DFT results

HSE06 run on Na24AuV7Cl48 (C2/m, No. 12) finished: formation enthalpy = -1.8 eV/atom
r²SCAN run on Co2Ni8Ge (C2/m, No. 12) finished: formation enthalpy = -0.1 eV/atom
r²SCAN run on BaFe10Ge5 (P4/m) finished: formation enthalpy = -0.1 eV/atom
r²SCAN run on La4Zn2NbVO12 (P-1, No. 2) finished: formation enthalpy = -3.1 eV/atom
HSE06 run on BeSiB2N4 (Pc) finished: formation enthalpy = -1.2 eV/atom
r2SCAN+rVV10 run on Ba7Ga6C36 (P-62m, No. 189) finished: formation enthalpy = -0.2 eV/atom
PBEsol run on Hf2N2Te (I4/mmm, No. 139) finished: formation enthalpy = -1.4 eV/atom
r²SCAN run on Al7Ta16NbO48 (Fmm2) finished: formation enthalpy = -3.0 eV/atom
HSEsol run on Ba6Zn6ZrS14 (I4/mcm) finished: formation enthalpy = -1.7 eV/atom
r2SCAN+rVV10 run on LiCo3Ga4 (Im-3m, No. 229) finished: formation enthalpy = -0.2 eV/atom
r²SCAN run on Fe5Ga3C (P63/mcm, No. 193) finished: formation enthalpy = 0.1 eV/atom
r²SCAN run on PbTcO3 (P31c, No. 159) finished: formation enthalpy = -1.5 eV/atom
r2SCAN+rVV10 run on In4TeSe3 (P3m1, No. 156) finished: formation enthalpy = -0.6 eV/atom
r²SCAN run on sulvanite-type Cu3VSe4 finished: formation enthalpy = -0.6 eV/atom
r²SCAN run on Ag7MgAl7TcF32 (P1) finished: formation enthalpy = -2.9 eV/atom
r²SCAN run on Cu2SbAsTe2 (Pmn21, No. 31) finished: formation enthalpy = -0.1 eV/atom
r²SCAN run on Ca2BiI (C2/c, No. 15) finished: formation enthalpy = -1.4 eV/atom
r²SCAN run on Nb5Si2S4 (I4/mcm, No. 140) finished: formation enthalpy = -0.8 eV/atom
r2SCAN+rVV10 run on GdIn17Se9S9 (P3m1) finished: formation enthalpy = -0.6 eV/atom
r2SCAN+rVV10 run on InAsO4 (C2/m, No. 12) finished: formation enthalpy = -1.6 eV/atom [experimental value: InAsO4 (phase not stated): formation enthalpy = -233.8 kcal/mol (298 K)]
r²SCAN run on Fe5Pd3 (P-1, No. 2) finished: formation enthalpy = -0.1 eV/atom
r²SCAN run on CeMgZr3N6 (R3m, No. 160) finished: formation enthalpy = -1.7 eV/atom
r²SCAN run on Co2Ni2Ga (I4/mmm, No. 139) finished: formation enthalpy = -0.1 eV/atom
HSE06 run on ZnGa(PO4)F2 (Pna21, No. 33) finished: formation enthalpy = -2.3 eV/atom
r2SCAN+rVV10 run on MgSb8 (R-3, No. 148) finished: formation enthalpy = 0.0 eV/atom
r²SCAN run on Mg2CoNiIr2 (Cmcm, No. 63) finished: formation enthalpy = -0.2 eV/atom
r²SCAN run on PbAl2O4 (Ama2) finished: formation enthalpy = -2.7 eV/atom
r²SCAN run on NiTi2O6 (P42/mnm, No. 136) finished: formation enthalpy = -2.4 eV/atom
r²SCAN run on Ba2TiO4 (Fmm2, No. 42) finished: formation enthalpy = -3.3 eV/atom [experimental value: Ba2TiO4 (P21/c): formation enthalpy = -2243 kJ/mol]
r²SCAN run on Ac4SbAs2N (I-42d, No. 122) finished: formation enthalpy = -1.5 eV/atom
r²SCAN run on PdCuAl2 (Fm-3m, No. 225) finished: formation enthalpy = -0.6 eV/atom
r²SCAN run on YHfF7 (P21, No. 4) finished: formation enthalpy = -4.3 eV/atom